{"compound": "Pt8NiAu", "space_group": "P4/m", "method": "DFT-r2SCAN", "remark": "doubtful", "net magnetization [Bohr magnetons per atom]": 0.23}
{"compound": "Sn2ZrSe6", "space_group": "R-3", "system": "-2.4% biaxial strain in the (0001) plane", "method": "r²SCAN+D3(BJ)", "computed band-gap energy [eV]": 0.50}
{"compound": "tetragonal Li2MgO2Se2Sr2", "space_group": "I4/mmm", "method": "DFT-r2SCAN", "hole effective mass (harmonic mean over directions) [m_0]": 0.672}
{"compound": "tetragonal Co3Ta", "space_group": "I4/mmm", "method": "EAM (force field)", "atomic volume [Å3/atom]": 12.3, "experimental value": "Co3Ta (Pm-3m): volume 12.36 Å³/atom (diffraction)"}
{"compound": "trigonal C4SiTiW2", "space_group": "P3m1", "system": "+2% biaxial (0001) strain at constant perpendicular cell length", "method": "DFT (LDA)", "N(E) within ~0.2 eV of EF [states/eV per atom]": 0.500}
{"compound": "Li2SiSe3", "space_group": "Imm2", "system": "on the lattice of Li2GeSe3", "method": "B3LYP", "remark": "without LO-TO splitting", "highest Γ-point phonon frequency [1/cm]": 460}
{"compound": "ceria (cerium(IV) oxide)", "system": "under uniaxial strain of +1.5% in the [001] direction, other dimensions fixed", "method": "revTPSS", "strain energy [meV/atom]": 2.907, "stress along the uniaxial loading direction (positive for tension) [GPa]": 5.040}
{"compound": "triclinic Cd2S5SeZn4", "space_group": "P1", "method": "DFT-PBEsol", "remark": "without LO-TO splitting", "highest Γ-point phonon frequency [1/cm]": 324}
{"compound": "rhombohedral ordered Cd0.8Hg0.2Se0.4Te0.6", "space_group": "R3m", "method": "Stillinger-Weber (force field)", "lowest optical-branch frequency at the BZ center (negative for an imaginary mode) [1/cm]": 29.42}
{"compound": "tetragonal Cu2MoPt3", "space_group": "P4/mmm", "method": "DFT-PBEsol", "remark": "without LO-TO splitting", "highest Γ-point phonon frequency [1/cm]": 239}
{"compound": "rhombohedral HfO3Sn", "space_group": "R3m", "method": "DFT-PBEsol", "atomic volume [Å3/atom]": 14.2}
{"compound": "orthorhombic ordered Sc0.5In0.5N", "space_group": "Pmmm", "method": "DFT-r2SCAN", "K0 [GPa]": 199}
{"compound": "trigonal Cu2MgSrZn2", "space_group": "P-3m1", "method": "PET-OMat-S (machine-learned potential)", "lowest optical-branch frequency at the BZ center (negative for an imaginary mode) [1/cm]": 80.35}
{"compound": "tetragonal ordered HfSb0.25As0.75Bi", "space_group": "I4mm", "method": "optB88-vdW", "ΔEf [eV atom⁻¹]": -0.12}
{"compound": "cubic GaLiPdZr", "space_group": "F-43m", "method": "PET-OMAD-S+D3(BJ) (machine-learned potential)", "longitudinal sound velocity vl (polycrystalline) [km/s]": 5.077, "vt (polycrystal) [km/s]": 2.593, "Debye temperature from elastic constants [K]": 352.3}
{"compound": "NiAs-type barium monoxide", "space_group": "P63/mmc", "method": "DFT-HSE06", "computed band-gap energy [eV]": 3.68, "experimental value": "BaO (rocksalt, Fm-3m): band gap 4.0 eV"}
{"compound": "tetragonal InLaLi2O4", "space_group": "I-42m", "method": "GAM", "static relative permittivity": 15.9}
{"compound": "trigonal ordered Hf1.5Zr0.5BiP", "space_group": "P3m1", "method": "DFT-r2SCAN", "lowest optical-branch frequency at the BZ center (negative for an imaginary mode) [1/cm]": 68.78}
{"compound": "triclinic Al2BiSbTi8", "space_group": "P-1", "method": "N12", "atomic volume [Å3/atom]": 17.2}
{"compound": "orthorhombic Cr3MoW2", "space_group": "Amm2", "method": "HSEsol", "computed band-gap energy [eV]": 0.00}
{"compound": "KHBr2", "space_group": "C2/c", "system": "on the lattice of KHI2", "method": "r²SCAN+D3(BJ)-ATM", "lowest optical-branch frequency at the BZ center (negative for an imaginary mode) [1/cm]": -38.94, "one-third of the trace of the high-frequency dielectric tensor": 2.235, "n_avg (long-wavelength limit, mean over directions)": 1.495}
{"compound": "tetragonal HgSeSn4Te4", "space_group": "I4mm", "method": "DFT-HSE06", "N(E) within ~0.2 eV of EF [states/eV per atom]": 0.220}
{"compound": "SrLaAgSe3", "space_group": "Cmcm", "method": "MACE-MPA-0 (machine-learned potential)", "ΔEf [eV atom⁻¹]": -1.58}
{"compound": "hexagonal AlCu", "space_group": "P6/mmm", "system": "under uniaxial strain of -1.2% in the [1-100] direction", "method": "DFT-HSE06", "remark": "doubtful: differences from other cells or methods may come from unequal k-meshes, smearings or other settings; without LO-TO splitting", "highest Γ-point phonon frequency [1/cm]": 345}